Simulation summary

Compound & Space group & Method & Remark & Result & experiment \\
\hline
ScAl3N4 & Pm-3m & DFT (PBEsol) & without LO-TO splitting & highest zone-center phonon frequency 705 cm-1 & - \\
hexagonal zinc(II) selenide & - & DFT (r2SCAN) & - & volume 22.8 Å³/atom & volume 22.39 Å³/atom (diffraction) \\